DFT results

When the (010) Ta<sub>2</sub>W<sub>3</sub> surface [Fmmm] (thickness t = 4.6 Å) is calculated with EAM (force field), the E<sub>surf</sub> is 2.3 J m-2.
When the (001) CrB-type BNb surface (thickness t = 9.5 Å) is calculated with PBE (remark: doubtful: it includes the strain energy of another functional's geometry), the E<sub>surf</sub> is 3.2 J m-2.
When Sr2ZrSnO6 [I4/m] is calculated with PBE, the lattice constant a is 5.779 Å and the cell parameter along the c axis is 8.317 Å.
When a Ga<sub>Cd</sub> center in ordered Cd<sub>0.5</sub>Zn<sub>0.5</sub>Te [P-4m2] (1 of 8 replaced) is calculated with PBE+D3 (remark: doubtful), the M<sub>tot</sub> per cell is 0.491 μ_B and the highest spin moment of any atom is 0.090 μ_B.
We ran r²SCAN+rVV10 on the (11-20) AlB2-type Al<sub>2</sub>Th surface (thickness t = 11.0 Å) and found that its work function Φ is 4.2 eV.
We ran PBE on Ge<sub>3</sub>SiSn<sub>2</sub> [Cm] (remark: doubtful: it includes the strain energy of another functional's geometry) and found that its ΔH<sub>f</sub> is 0.1 eV atom⁻¹.
We ran PBE on a 2D sheet of As<sub>2</sub>I<sub>2</sub>IrRh and found that its work function Φ is 4.6 eV.
When the (010) Cu<sub>2</sub>GeSe<sub>3</sub> surface [Cc] (thickness t = 17.6 Å) is calculated with LDA (remark: doubtful: it includes the strain energy of another functional's geometry), the E<sub>surf</sub> is 0.6 J m-2.
We ran BLYP on a neutral v<sub>Sn</sub> center in ordered Sn<sub>0.125</sub>Ge<sub>0.75</sub>Si<sub>0.125</sub> [P3m1] (32 atoms/cell) and found that its density of states N(E) averaged over approximately E<sub>F</sub> ± 0.4 eV is 0.200 states/eV per atom.
When a neutral Cu interstitial in LuNiP [F-43m] (24-atom cell, from the pure elements) is calculated with PBEsol, the formation enthalpy is 1.8 eV.
When the (100) GdFeO3-type BaS<sub>3</sub>Zr surface (thickness t = 7.1 Å) is calculated with PBEsol, the E<sub>surf</sub> is 0.5 J m-2.
When a neutral Al vacancy (site 2 of 6) in Ru3CoAl6 [P3m1] (30-atom cell) is calculated with PBEsol, the density of states N(E) averaged over approximately E<sub>F</sub> ± 0.4 eV is 0.653 states/eV per atom.
When Ge<sub>2</sub>O<sub>8</sub>TaY [I-4] is calculated with vdW-DF-C09, the calculated E<sub>g</sub> is 3.3 eV.
We ran PBE on ordered PtNiGe<sub>0.5</sub>Si<sub>1.5</sub> [P4mm] (-2% biaxial strain in the (001) plane) and found that its lattice constant a is 3.291 Å and its cell parameter along the c axis is 10.01 Å.
When Ta6C2N [P312] is calculated with PW91, the density of states N(E) averaged over approximately E<sub>F</sub> ± 0.4 eV is 0.337 states/eV per atom.
When a Sb<sub>Ti</sub> center in N<sub>8</sub>Si<sub>3</sub>Ti<sub>3</sub> [P-6] (1 of 6 replaced) is calculated with PBEsol, the ΔE<sub>sub</sub> is 5.8 eV.
We ran r²SCAN+D3(BJ) on the (11-20) Cu<sub>2</sub>GaO<sub>4</sub>Sc surface [P-3m1] (thickness t = 4.6 Å) and found that its E<sub>surf</sub> is 1.4 J m-2.
We ran LDA on a 2D sheet of AgP<sub>2</sub>S<sub>6</sub>Sc [P-31c] (1L) and found that its ionization potential (IP) is 6.1 eV.
We ran HSE06@PBE on a sheet of Bi2OS2 [P4/nmm] (1 layer) and found that its calculated E<sub>g</sub> is 1.2 eV. Experiment gives bulk Bi2OS2 (tetragonal layered, CeOBiS2 type, P4/nmm) a band gap of 0.99 eV (powder, diffuse reflectance).
When Ba<sub>3</sub>BiN [P6<sub>3</sub>/mmc] is calculated with PET-OMAD-S (machine-learned potential), the cell volume per atom is 33 A^3/atom.
We ran PBE on MoS<sub>8</sub>TaW<sub>2</sub> [Pmm2] and found that its density of states N(E) averaged over approximately E<sub>F</sub> ± 0.4 eV is 0.216 states/eV per atom.
We ran PBEsol on Ta2TiVSe8 [C2/m] and found that its density of states N(E) averaged over approximately E<sub>F</sub> ± 0.4 eV is 0.553 states/eV per atom, its spin polarization ratio near the Fermi energy is 29.29 % and its highest spin moment of any atom is 1.388 μ_B.
We ran LDA on the (100) ordered Sn<sub>0.25</sub>Si<sub>0.25</sub>Ge<sub>0.5</sub> surface [C2/m] (20.5-Å-thick slab passivated with hydrogen) and found that its work function Φ is 4.4 eV.
We ran rev-vdW-DF2 on a neutral Ti vacancy in TiSn2Se6 [P-3m1] (36-atom cell, from the pure elements) (remark: doubtful: it includes the strain energy of another functional's geometry) and found that its formation enthalpy is 4.7 eV.
We ran PBE on the (110) In surface [Im-3m] (thickness t = 10.8 Å) (remark: doubtful) and found that its density of states N(E) averaged over approximately E<sub>F</sub> ± 0.2 eV is 0.488 states/eV per atom.
We ran PBE on GeSiO4 [P-421m] and found that its lattice constant a is 4.342 Å and its cell parameter along the c axis is 5.593 Å.
We ran PBEsol on a Te<sub>As</sub> center in zinc-blende AsGa (1 of 16 replaced) and found that its calculated energy of the lowest unoccupied state relative to the highest occupied state is 0.000 eV.
When the (11-20) ordered Si<sub>0.5</sub>Ge<sub>0.5</sub> surface [R-3m] (3.9-Å-thick slab passivated with hydrogen) is calculated with PBEsol, the E<sub>vac</sub> − E<sub>CBM</sub> is 2.9 eV.
We ran PBEsol on the (100) ordered InP<sub>0.6</sub>As<sub>0.4</sub> surface [I-4m2] (thickness t = 4.2 Å) and found that its E<sub>vac</sub> − E<sub>CBM</sub> is 3.6 eV.
We ran MACE-MPA-0 (machine-learned potential) on ordered SrHf<sub>0.5</sub>Ti<sub>0.5</sub>O<sub>3</sub> [I4/m] and found that its lowest optical phonon frequency at Γ (imaginary shown as negative) is -39.60 cm-1.
We ran PBE+D3(BJ) on P substituting for O (next to 3 Sn) in ZrSnO4 [P-3m1] (1 in 16) and found that its ΔE<sub>sub</sub> is 4.6 eV.
We ran r2SCAN on a neutral In-on-Ga antisite (4-fold site) in InGa2AlO6 [Cm] (30-atom cell, from the pure elements) (remark: doubtful: it includes the strain energy of another functional's geometry) and found that its formation enthalpy is 1.4 eV.